DFT results

DFT-r2SCAN predicts that alpha-AgGaO2 [R-3m] (+1.6% axial strain in the [0001] direction) has a cell volume per atom of 12.1 A^3/atom. In experiments on unstrained AgGaO2 (Pna21), the volume is 13.59 Å³/atom (293 K, diffraction).

OFR2 gives TaPd [P4/nmm] (-1.5% biaxial strain in the (001) plane) a cell volume per atom of 16.0 A^3/atom.

DFT (LDA) gives C [R-3m] (+1% axial strain in the [0001] direction) a cell volume per atom of 8.9 A^3/atom. Experiment gives unstrained C (Fd-3m) a volume of 5.67 Å³/atom (313 K, diffraction).

DFT-r2SCAN predicts that TiNi3 [R-3m] has a cell volume per atom of 11.4 A^3/atom. In experiments on TiNi3 (P63/mmc), the volume is 11.67 Å³/atom (diffraction).